Calculated properties

When Ag2NiSn in Pm is calculated with DFT (PBEsol), the near-Fermi-level density of states (DOS, window half-width ≈ 0.2 eV) is 0.447 states/eV per atom.
We ran DFT (PBE) on orthorhombic FeGeSi in Ima2 and found that its maximum distance from Ge to its first-shell neighbors is 2.525 Å.
When simple cubic Ge in Pm-3m is calculated with r2SCAN meta-GGA, the ρ_calc is 6.279 g/cm³, the avg. NN distance rNN is 2.678 Å, the cell length a is 2.678 Å and the mean Ge-site bond distance (CN = 6) is 2.678 Å. Experimentally, Ge (α, Fd-3m) has a density of 5.32 g/cm³.
We ran DFT (PBE) on tetragonal CaTa2O6 in P4_2/mnm (remark: doubtful: it includes the strain energy of another functional's geometry) and found that its formation enthalpy is -2.94 eV per atom.
When monoclinic CuSbBr4 in P2/m is calculated with HSE06 hybrid DFT, the calculated min. direct gap is 1.351 eV.
We ran DFT (PBE) on cubic Sr2ZrSnO6 in Fm-3m and found that its calculated band gap is 3.94 eV.
We ran DFT (PBE) on trigonal GeZnO2 in P3m1 (lattice fixed to that of CdZnO2) and found that its avg. NN distance rNN is 2.054 Å and its mean Ge-site bond distance (CN = 4) is 2.220 Å.
When cubic TaC in F-43m is calculated with AM05, the near-Fermi-level density of states (DOS, window half-width ≈ 0.2 eV) is 0.358 states/eV per atom and the avg. Fermi velocity vF is 6.979 10⁵ m/s.
When rhombohedral Fe4Pd in R-3m is calculated with r2SCAN meta-GGA, the near-Fermi-level density of states (DOS, window half-width ≈ 0.2 eV) is 0.629 states/eV per atom, the spin polarisation near the Fermi level is -60.32 % and the maximum atom-resolved spin moment is 2.985 Bohr magnetons.
When orthorhombic TaOTe in Cmmm is calculated with MACE-MPA-0 (machine-learned potential), the incompressibility is 119 GPa.
We ran HSE06 hybrid DFT on a sheet of BiSbSTe2 (-0.5% biaxial strain in its plane) and found that its E_vac − E_VBM is 5.46 eV.
When PtNiGeSi in P4mm is calculated with DFT (PBE), the volume per atom is 14.2 Å^3/atom.
When monoclinic NaH4BO4 in P2_1/c (P = 2 GPa) is calculated with PBE+D3, the calculated min. direct gap is 5.349 eV.
We ran SevenNet-0 (machine-learned potential) on rhombohedral Cu3TeS3Cl in R3m (+1.6% biaxial strain parallel to (0001)) (remark: without LO-TO splitting) and found that its highest optical phonon frequency at Γ is 305 cm^-1. Measurements on unstrained Cu3TeS3Cl (R3m) find a highest zone-centre phonon of 359 cm⁻¹ (powder, Raman).
We ran DFT (PBEsol) on tetragonal Mn2Au in I4/mmm (remark: not the ground state) and found that its magnetization M is 2.30 μB per atom.
We ran r2SCAN+rVV10 on orthorhombic KInClBr in Amm2 and found that its electron effective mass is 0.36 m_0.